FeSbO$_4$ (#109), on the lattice of FeBiO4
functional: DFT (r2SCAN)
remark: doubtful: two programs disagree under PBEsol
near-E$_F$ spin polarization: -3.32 %

V$_2$Pt$_6$B (#225)
functional: DFT (r2SCAN)
near-E$_F$ spin polarization: 95.61 %
Voigt–Reuss–Hill shear modulus: 47.86 GPa
Young's modulus (Voigt–Reuss–Hill average): 134.7 GPa
elastic stiffness coefficient c$_{11}$: 326.8 GPa
elastic stiffness coefficient c$_{12}$: 199.6 GPa
elastic stiffness coefficient c$_{44}$: 39.50 GPa

Na3NiO2 (P42/mnm), spins ferromagnetic
functional: DFT-PBEsol
near-E$_F$ spin polarization: -97.54 %
largest on-site spin moment: 0.766 μB

D019 Fe$_3$Ga, -3% biaxial strain in the (0001) plane
functional: DFT (r2SCAN)
near-E$_F$ spin polarization: -40.73 %
largest on-site spin moment: 2.472 μB
measured: unstrained Fe3Ga (Fm-3m): ordered moment = 2.5 μB (for Fe)

Ru$_3$RhCo$_6$ (#156), +1.5% uniaxial strain along [1-100]
functional: hybrid DFT (HSE06)
near-E$_F$ spin polarization: -14.12 %
largest on-site spin moment: 2.249 μB

V2Sn3S6Se4 (P3m1), +1% uniaxial strain along [11-20]
functional: r2SCAN+D3(BJ)
near-E$_F$ spin polarization: 64.68 %
largest on-site spin moment: 1.361 μB
energy relative to the unstrained structure: -2.336 meV per atom
uniaxial stress σ (positive in tension): -0.005 GPa

PbSrCrSnO$_6$ (#216)
functional: LDA+U
near-E$_F$ spin polarization: 86.15 %
largest on-site spin moment: 2.472 μB

Y$_2$Ru$_2$O$_7$ pyrochlore
functional: DFT (r2SCAN)
near-E$_F$ spin polarization: -94.22 %
largest on-site spin moment: 1.604 μB
measured: ordered moment = 1.36 μB (cubic pyrochlore, for Ru, neutron powder diffraction)

V$_3$Si$_5$C$_8$ (#156)
functional: vdW-DF2
remark: doubtful: the cells may be in different spin or electronic states, so their differences needn't come from the stated change
near-E$_F$ spin polarization: 11.95 %

ScCoF6 (R-3), on the lattice of TlCoF6
functional: DFT (r2SCAN)
near-E$_F$ spin polarization: -100 %
largest on-site spin moment: 3.253 μB

KReF6 (Fm-3m)
functional: SCAN+rVV10
near-E$_F$ spin polarization: 100 %
largest on-site spin moment: 1.625 μB

ErB2C (Pmma, orthorhombic)
functional: DFT-PBEsol
near-E$_F$ spin polarization: -74.73 %
largest on-site spin moment: 2.573 μB

Sc$_4$IrCo (#123)
functional: TPSS
near-E$_F$ spin polarization: 11.59 %
largest on-site spin moment: 0.885 μB

La$_2$Rh$_4$FeAs$_3$ (#115)
functional: hybrid DFT (HSE06)
remark: doubtful
near-E$_F$ spin polarization: -32.62 %
largest on-site spin moment: 3.303 μB

C2CuN2Se2 (C2/m), at 0.5 GPa
functional: r2SCAN+D4
near-E$_F$ spin polarization: -12.45 %

Hf4Fe3Ir (P4/mmm)
functional: DFT-PBEsol
remark: doubtful
near-E$_F$ spin polarization: 57.83 %